DFT results

PBEsol gives trigonal BaAlGeH (P3m1, No. 156) ((0001) in-plane biaxial strain of +1%) a CBM effective mass of 0.25 m_0.
PBE predicts that rutile tin dioxide (P4$_{2}$/mnm, No. 136) (ε$_{biax}$ = -1.5% in the (001) plane, all other strains zero) has a CBM effective mass of 0.18 m_0. Experiment gives unstrained SnO2 (P42/mnm) an electron mass of 0.3 m_e (density-of-states).
PBEsol predicts that monoclinic Cu$_{3}$In$_{2}$GaO$_{6}$ (C2/m, No. 12) has a CBM effective mass of 0.47 m_0.
PBE+SOC predicts that trigonal InAlP$_{2}$ (P3m1, No. 156) ((0001) in-plane biaxial strain of +1.6%) has a CBM effective mass of 0.20 m_0.
PBEsol+D3 gives MgZnSe2 (P3m1) (-1% biaxial strain in the (0001) plane) a CBM effective mass of 0.13 m_0.
LDA predicts that rhombohedral GaAlN$_{2}$ (R3m, No. 160) has a CBM effective mass of 0.23 m_0.
PBEsol predicts that AlPS4 (I-4) has a CBM effective mass of 0.72 m_0.
PBEsol predicts that CaCd2As2 (P-3m1) (remark: doubtful: the gap is so narrow that the bands may be inverted) has a CBM effective mass of 0.04 m_0.
SCAN predicts that zinc-blende cadmium telluride (F-43m, No. 216) ((001) in-plane biaxial strain of +1.5%) has a CBM effective mass of 0.08 m_0. As measured, unstrained CdTe (F-43m) has an electron mass of 0.11 m_e (298 K).
PBEsol gives rhombohedral Li$_{8}$PbO$_{6}$ (octalithium plumbate) (R-3, No. 148) a CBM effective mass of 0.66 m_0.
PBE predicts that zinc-blende aluminum phosphide ((001) in-plane biaxial strain of -1%) has a CBM effective mass of 0.33 m_0.
PBEsol+D3 gives rock-salt SrO (Fm-3m) (+0.5% biaxial strain in the (111) plane) a CBM effective mass of 0.48 m_0. When unstrained SrO (Fm-3m) is measured, the electron mass is 0.77 m_e (polaron, Hall mobility).
LDA gives YScGa2N4 (P4mm) (remark: doubtful) a CBM effective mass of 0.26 m_0.
GLLB-SC predicts that tetragonal PbBrCl (lead bromochloride) (P4/nmm, No. 129) (remark: doubtful) has a CBM effective mass of 0.61 m_0.
PW91 predicts that wurtzite zinc oxide ((0001) in-plane biaxial strain of +0.75%) has a CBM effective mass of 0.15 m_0. Measurements on unstrained ZnO (P63mc) find an electron mass of 0.24 mₑ.
PBE gives cubic boron arsenide (F-43m, No. 216) (ε$_{biax}$ = +2.4% in the (111) plane, all other strains zero) a CBM effective mass of 0.31 m_0.
r2SCAN gives rock-salt silver chloride (at 6 GPa) a CBM effective mass of 0.28 m_0. Measurements on AgCl (Fm-3m) at ambient pressure find an electron mass of 0.43 m_e (polaron mass, cyclotron resonance).
LDA gives rhombohedral KO$_{3}$Br (R3m, No. 160) ((0001) in-plane biaxial strain of +1.2%) a CBM effective mass of 0.54 m_0.
revTPSS predicts that tetragonal platinum(II) sulfide (ε = -2.25% along [001], all other strain components zero) (remark: doubtful) has a CBM effective mass of 0.31 m_0.
PBEsol gives rhombohedral InAlO$_{3}$ (R3m, No. 160) a CBM effective mass of 0.26 m_0.
r2SCAN+D3(BJ) predicts that trigonal CaCd$_{2}$P$_{2}$ (P-3m1, No. 164) (constrained to the CaZn$_{2}$P$_{2}$ lattice) has a CBM effective mass of 0.48 m_0.
PBEsol predicts that tetragonal Sc$_{2}$GaN$_{3}$ (I4/mmm, No. 139) (constrained to the Sc$_{2}$AlN$_{3}$ lattice) (remark: doubtful: the gap is so narrow that the bands may be inverted) has a CBM effective mass of 0.22 m_0.
PBEsol predicts that 3C-SiC (F-43m) has a CBM effective mass of 0.29 m_0. Measurements on SiC (F-43m) find an electron mass of 0.31 m_e (zincblende).
r2SCAN+rVV10 predicts that cubic CaF$_{2}$ (calcium fluoride) (Fm-3m, No. 225) ((001) in-plane biaxial strain of -1%) has a CBM effective mass of 0.56 m_0.
mBJ predicts that cubic lithium iodide ((001) in-plane biaxial strain of -1.5%) has a CBM effective mass of 0.56 m_0.
LDA predicts that zinc-blende CdS (F-43m) (-2.25% biaxial strain in the (111) plane) has a CBM effective mass of 0.12 m_0. When unstrained CdS (wurtzite, zincblende) is measured, the electron mass is 0.21 m_e (300 K).
r2SCAN predicts that rhombohedral NaNCO (R3m, No. 160) has a CBM effective mass of 0.63 m_0.
revPBE+D3(BJ) gives tetragonal GeSiC$_{2}$ (P-4m2, No. 115) a CBM effective mass of 0.29 m_0.
PBEsol+D3 gives tetragonal K$_{2}$HF (P4/mmm, No. 123) a CBM effective mass of 0.70 m_0.
PBEsol predicts that rock-salt magnesium oxide has a CBM effective mass of 0.34 m_0.
PBEsol predicts that zinc-blende BP (F-43m) has a CBM effective mass of 0.31 m_0. Experiment gives it an electron mass of 0.67 m_e (zincblende, 300 K).
LDA gives half-Heusler ScNiSb ((111) in-plane biaxial strain of +1%) (remark: doubtful: the gap is so narrow that the bands may be inverted) a CBM effective mass of 0.81 m_0.